{"compound": "HfTaIn4", "space_group": "P4/mmm", "system": "-1% biaxial strain in the (001) plane", "method": "MACE-MPA-0 (machine-learned potential)", "lowest optical phonon frequency at Γ (imaginary shown as negative) [cm⁻¹]": 56.77}
{"compound": "B₂NP", "space_group": "P3m1, #156", "system": "+3% equibiaxial strain in (101̄0), other strain components zero", "method": "PET-OMAD-S (machine-learned potential)", "E(ε) − E(0) [meV per atom]": 27.50, "average in-plane stress (σ_xx + σ_yy)/2 (tensile > 0) [GPa]": 15.69}
{"compound": "β-Ga2O3", "space_group": "C2/m", "method": "DFT (PBEsol)", "V/N [Å^3/atom]": 10.6, "measured": "volume = 10.44 Å³/atom (273 K, diffraction)"}
{"compound": "Pt₇Ni₂", "space_group": "P3̄1m, #162", "system": "external pressure of 2.5 GPa", "method": "r2SCAN meta-GGA", "relative volume variation [%]": -0.989}
{"compound": "GaInNAs", "space_group": "Pmn2₁, #31", "system": "biaxially strained by -3% in the (001) plane", "method": "PET-OMat-S (machine-learned potential)", "E(ε) − E(0) [meV per atom]": 13.26, "average in-plane stress (σ_xx + σ_yy)/2 (tensile > 0) [GPa]": -3.732}
{"compound": "Xe", "space_group": "P6₃/mmc, #194", "system": "external pressure of 4.5 GPa", "method": "vdW-DF3-opt1", "lowest optical phonon frequency at Γ (imaginary shown as negative) [cm⁻¹]": 45.99}
{"compound": "HfNb", "space_group": "Fd3̄m, #227", "method": "r2SCAN meta-GGA", "V/N [Å^3/atom]": 19.9}
{"compound": "Ba₂P", "space_group": "Fm3̄m, #225", "method": "rSCAN", "formation energy per atom [eV/atom]": -0.98}
{"compound": "W2IrRu", "space_group": "I4/mmm", "method": "MS-B86bl", "formation energy per atom [eV/atom]": -0.15}
{"compound": "AlP", "space_group": "P4₂/mnm, #136", "system": "+1.5% axial strain in the [001] direction", "method": "GFN1-xTB (tight binding)", "V/N [Å^3/atom]": 22.7}
{"compound": "NbSnS₂Se₂", "space_group": "P6̄m2, #187", "system": "external pressure of 1.5 GPa", "method": "rVV10", "V/N [Å^3/atom]": 22.1}
{"compound": "MgCu2SiTe3Se", "space_group": "Cm", "method": "MS0", "formation energy per atom [eV/atom]": -0.34}